First-principles data

1. ThRh2 (No. 194), external pressure of 3 GPa: PET-OMat-S (machine-learned potential) volume 19 Å³/atom; vs observed: ThRh2 (P63/mmc) at ambient pressure: volume 18.09 Å³/atom (diffraction)
2. Y2In3BN6 (No. 8): PET-OMat-S (machine-learned potential) volume 15 Å³/atom
3. CoNi2Cu3 (No. 47), -1% [010] uniaxial strain: EAM (force field) volume 11 Å³/atom
4. Si6O (P-31c): MACE-MPA-0 (machine-learned potential) volume 14 Å³/atom
5. ZnIn2SnO6 (No. 187): DFT (PBEsol) volume 13 Å³/atom
6. Hf5Ni9Si4P3 (No. 174): DFT (PBE) volume 14 Å³/atom
7. MgZn2O3 (No. 156): SevenNet-0 (machine-learned potential) volume 12 Å³/atom
8. MgZnSeTe (No. 25): DFT (r2SCAN) volume 28 Å³/atom
9. Al6P5As (No. 115), external pressure of 1 GPa: DFT (PBEsol) volume 21 Å³/atom
10. CsNiSnO4 (P21): PBE+U volume 20 Å³/atom
11. SbVO4 (No. 109): PBE+U volume 12 Å³/atom
12. In3P2As (No. 44): DFT (PBE) volume 27 Å³/atom
13. Ru2NF2Cl (No. 47): DFT (PBEsol) volume 13 Å³/atom
14. beta-Si3N4 (P63/m), started as P63: DFT (PBE) volume 11 Å³/atom; vs observed: volume 10.40 Å³/atom (295 K, diffraction)
15. PdPtAsI (No. 156): SevenNet-0 (machine-learned potential) volume 21 Å³/atom
16. Co2SiWO7 (No. 8): PET-OMat-S (machine-learned potential) volume 13 Å³/atom
17. CaZn2As2 (No. 164): DFT (PBE) volume 21 Å³/atom; vs observed: volume 21.03 Å³/atom (diffraction)
18. Mg3ScAg4 (No. 123), ordered, space group P4/mmm, 50% unlike pairs: DFT (LDA) volume 17 Å³/atom
19. InGaAs2 (No. 156), (0001)-plane biaxial strain: -0.8%: MACE-MPA-0 (machine-learned potential) volume 27 Å³/atom
20. GeSiO4 (No. 65), external pressure of 6 GPa: DFT (PBE) volume 9 Å³/atom
21. AuCrTe2 (No. 164), (11-20)-plane biaxial strain: -2%: DFT (PBE) volume 24 Å³/atom
22. ZrMoN2 (No. 164): SevenNet-l3i5 (machine-learned potential) volume 11 Å³/atom
23. GdCr6Ge6 (No. 191): PBE+U volume 15 Å³/atom
24. Rb2MnNiF8 (No. 14): PBE+U volume 16 Å³/atom
25. Mo2SSeTe2 (No. 156): PBE+D3(BJ) volume 21 Å³/atom
26. Pt3PdGeSi3 (Pm), -2.4% uniaxial strain along [010]: PET-OMat-S (machine-learned potential) volume 16 Å³/atom
27. TiFe5Co6 (No. 10): DFT (LDA) volume 11 Å³/atom
28. Ca3V6Cu2Al (No. 12): DFT (PBE) volume 18 Å³/atom
29. Ta3V7Ge6 (No. 189), (10-10)-plane biaxial strain: +1.5%: SevenNet-0 (machine-learned potential) volume 15 Å³/atom
30. CeNiSn (No. 194): DFT (PBE) volume 23 Å³/atom; vs observed: CeNiSn (Pnma): volume 21.77 Å³/atom (diffraction)
31. δ-AuSn: DFT (r2SCAN) volume 23 Å³/atom; vs observed: volume 22.35 Å³/atom (diffraction)
32. t-HfO2: DFT (r2SCAN) volume 11 Å³/atom; vs observed: HfO2 (P21/c): volume 11.53 Å³/atom (diffraction)